Calculated properties

We ran r2SCAN on BaSrMgLaTe4 in #10 and found that its volume per atom is 35.1 Å³ per atom.
When Cd3ZnSSe3 in #156 ([1-100] axis strained uniaxially by -0.75%) is calculated with r2SCAN, the volume per atom is 26.4 Å³ per atom.
We ran PBEsol on Mg3Cd2HgTe6 in Cm (-1.5% uniaxial strain along [100]) and found that its volume per atom is 33.7 Å³ per atom.
We ran r2SCAN on CaGe2P2 in #166 ((0001)-plane biaxial strain: -1.6%) and found that its volume per atom is 20.3 Å³ per atom.
When SrCu2O2 in I41/amd is calculated with rigid-ion Morse (force field) (remark: doubtful: it relaxed to a cell whose proportions differ from the given one's by over 8%), the volume per atom is 13.7 Å³ per atom.
We ran optPBE-vdW on KBaMo6Se6 in #174 and found that its volume per atom is 23.2 Å³ per atom.
When TaNbIr in #69 is calculated with HSE06, the volume per atom is 17.3 Å³ per atom.
We ran PBEsol on Ba2Mg2Sb3 in #12 ([001] axis strained uniaxially by +1%) and found that its volume per atom is 33.5 Å³ per atom.
When NbAg2 in #71 is calculated with r2SCAN, the volume per atom is 17.2 Å³ per atom.
Measurements on unstrained Y5Mo2O12 (C2/m) find a volume of 13.10 Å³/atom (diffraction). We ran SevenNet-0 (machine-learned potential) on Y5Mo2O12 in #12 ([100] axis strained uniaxially by +1.5%) and found that its volume per atom is 13.7 Å³ per atom.
We ran Stillinger-Weber (force field) on CdZn2HgTe4 in #82 and found that its volume per atom is 31.0 Å³ per atom.
We ran PBEsol on Ti2MoWAg6Al6 in #69 and found that its volume per atom is 15.9 Å³ per atom.
We ran rev-vdW-DF2 on Hf4SnS3Se7 in P3m1 (-1.6% uniaxial strain along [1-100]) and found that its volume per atom is 24.0 Å³ per atom.
We ran PBEsol on Cs3AsF6 in Fm-3m and found that its volume per atom is 22.3 Å³ per atom.
When SnO2 (P42/mnm) is measured, the volume is 11.91 Å³/atom (diffraction). We ran PBEsol on rutile SnO2 and found that its volume per atom is 12.1 Å³ per atom.
We ran PET-OMat-S (machine-learned potential) on Zr2CrN in #194 (remark: not the ground state) and found that its volume per atom is 16.2 Å³ per atom.
We ran rVV10 on tetradymite-type Bi2SeTe2 in #166 and found that its volume per atom is 34.0 Å³ per atom.
In the lab, unstrained CdSe (P63mc) shows a volume of 28.05 Å³/atom (diffraction). We ran HSE06 on wurtzite CdSe in P63mc (+2.4% uniaxial strain along [1-100]) and found that its volume per atom is 29.2 Å³ per atom.
When MnNi3S4 in P-43m is calculated with PBEsol, the volume per atom is 16.3 Å³ per atom.
When SnGePb4 in #8 is calculated with PBEsol, the volume per atom is 36.4 Å³ per atom.
We ran PET-MAD-S 1.6+D3(BJ) (machine-learned potential) on W2MoS4Te2 in #8 ([010] axis strained uniaxially by -1%) and found that its volume per atom is 20.3 Å³ per atom.
When In2TiF6 in #164 ([1-100] axis strained uniaxially by +1.6%) is calculated with PBEsol, the volume per atom is 15.8 Å³ per atom.
We ran HSE06 on TaNbPd4 in #65 ((001)-plane biaxial strain: -2%) and found that its volume per atom is 15.3 Å³ per atom.
We ran MACE-MPA-0 (machine-learned potential) on PtCu6In in #187 (under 5 GPa) and found that its volume per atom is 13.1 Å³ per atom.